formula, symmetry, case, theory, remark, result, measured
CaFeOS, "P2_1, monoclinic", -, PBEsol+U, -, total magnetic moment per atom 0.00 μB/atom, -
PtS, "P4_2/m, tetragonal", -, r²SCAN, -, lowest Γ-point phonon frequency excluding acoustic modes (imaginary reported as negative) 78.96 cm-1, -
ordered In0.25Ga0.75Te0.5S0.5, "P3m1, trigonal", -, LDA, -, elastic constant C44 11.66 GPa; Poisson's ratio νH in the Hill approximation 0.261, -
Sr2SnO4, "Cmce, orthorhombic", (100) in-plane biaxial strain of -1%, DD-RSH-CAM, -, computed minimum direct band gap 6.580 eV, "unstrained Sr2SnO4 (Cmce): optical gap = 4.6 eV (roughly, at an unstated temperature, by optical absorption)"
Cr5Pt, Cmmm, -, GGA-PBEsol, doubtful, average volume per atom 12.3 Å³ per atom, -
ordered Zn0.5Cd0.5SnP1.5As0.5, "P1, triclinic", (001) in-plane biaxial strain of +1%, r²SCAN, without LO-TO splitting, highest phonon wavenumber at q = 0 (without LO–TO splitting) 339 cm-1, -
Na4AuHCl2, P2/m, -, r2SCAN+D3(BJ)-ATM, -, harmonic mean of the directional hole effective masses 0.494 m₀, -
ordered Cs0.5Rb0.5VN2, "F-43m, cubic", "+2% [110] uniaxial strain, lateral dimensions fixed", HSE06, -, computed minimum direct band gap 1.253 eV; strain energy per atom 4.138 meV/atom; uniaxial stress σ (positive in tension) 3.751 GPa, -
Ba4Tl3InAs4, "Cm, monoclinic", -, r²SCAN, -, formation energy -0.91 eV per atom, -
ordered Sn0.25Ge0.75S2, "C2/m, monoclinic", -, LDA, -, harmonic mean of the directional hole effective masses 0.587 m₀, -
RbTl2TaO4, "Cm, monoclinic", -, TPSS, doubtful: it includes the strain energy of another functional's geometry, formation energy -1.81 eV per atom, -
ordered Ba0.5Sr0.5NiO3, "Fm-3m, cubic", -, GGA-PBEsol, doubtful, total magnetic moment per atom 0.21 μB/atom, -